DFT results

As measured, CaO3Sn (Pm-3m) has a volume of 12.28 Å³/atom (diffraction). Calculations on cubic perovskite CaO$_{3}$Sn with CHGNet 0.3.0 (machine-learned potential) yield a volume of 13.5 Å³/atom.

Calculations on Hf3ZrCN3 (Pmm2) (-3% biaxial strain in the (001) plane) with PBE yield a volume of 11.5 Å³/atom.